Simulation summary

Task: estimate the r²SCAN result for interstitial O in Nb5CuSn3 in P63/mcm.
Answer: binding energy of an extra oxygen atom to the host lattice 1.69 eV, partial atomic volume of a single added O atom 11.3 Å³ and net cell magnetic moment change ΔM for one added O atom 0.00 μ_B

Task: estimate the r²SCAN+rVV10 result for B2O6PbPo in #148.
Answer: enthalpy of formation -1.92 eV per atom

Q: What does Quantum ESPRESSO (PBE, equivalent core) give for the H2N–Si(O)–Si–OCH3 surface dimer under +1% strain?
A: The 2p core-level shift (CLS) of the left silicon atom is 0.96 eV and the right-atom Si 2p core level shift is 0.73 eV.

Q: What does r²SCAN give for CsH3Sr in #221?
A: The crystal density is 3.22 g/cm³, the signed distance to the hull of all other phases (positive above) is 23 meV/atom and the cohesive energy (E_coh) is 2.38 eV per atom.

Task: estimate the r²SCAN result for the (101) surface of LaPd2Si in Pnma.
Answer: γ_surf 1.11 J/m²

Task: estimate the Quantum ESPRESSO (PBE, equivalent core) result for the ClSi–SiCl dimer structure (ε = +1%).
Answer: 2p core-level shift (CLS) of the left silicon atom 0.69 eV and right-atom Si 2p core level shift 0.69 eV

Q: What does VASP (PBEsol) give for cubic-phase GaN containing 10^15.7 magnesium atoms/cm³ and 10^19 indium atoms/cm³, grown in 10^0 bar of hydrogen at 1100 °C (anion share 1) and subsequently heat-treated at 850 °C (remark: hydrogen from H2 or its compound with the anion, whichever gives it the lower chemical potential)?
A: The acceptor ionization energy EA is 0.127 eV.

Q: What does GGA-PBE give for the H2N–Si(O)–O–Si(O)–OH surface dimer at +0.5% strain?
A: The E_strain + E_steric is 0.80 eV per dimer and the ionisation potential is 4.58 eV.

Q: What does r²SCAN give for Mn5Si3-type Si3V5?
A: The enthalpy of formation is -0.58 eV per atom.
In experiments on Si3V5 (I4/mcm), the formation enthalpy is -472 kJ/mol, or -0.612 eV per atom (give or take 0.021).

Q: What does GGA-PBEsol give for Pb5Sn4Te10 in #12?
A: The magnetization M is 0.00 Bohr magnetons per atom.

Q: What does r²SCAN give for PdSrZn in #194?
A: The mean atomic volume is 23.9 Å³/atom.

Q: What does r²SCAN give for CeCoFeGe2 in #119?
A: The crystal density is 7.70 g/cm³, the signed distance to the hull of all other phases (positive above) is 68 meV/atom, the cohesive energy (E_coh) is 4.68 eV per atom and the DOS at the Fermi level is 0.98 per eV per atom.

Q: What does r²SCAN give for rock-salt BaSe in Fm-3m?
A: The r2SCAN high-frequency relative permittivity is 4.75.
In the lab, it shows an electronic permittivity of 4.9 (rock-salt).

Q: What does r²SCAN give for EuF6Si in #166?
A: The enthalpy of formation is -3.75 eV per atom.

Task: estimate the r²SCAN+rVV10 result for rhombohedral BaO3Ti in #160.
Answer: enthalpy of formation -3.49 eV per atom
As measured, BaO3Ti (P4mm) has a formation enthalpy of -3.441 eV/atom (298 K, Barin's thermochemical tables).

Task: estimate the VASP (PBE) and PyCCE result for NV⁻ in strained 3C-SiC (3 back-site Sn atoms, ε = (−2, −2, −2)%, [¹³C] = 3.32%, [²⁹Si] = 0.5%).
Answer: isotropic ¹³C HFCC at C1 81.6 MHz, number of nuclear spins usable as memories per center 0.398 and T2* (Ramsey) 2.54 µs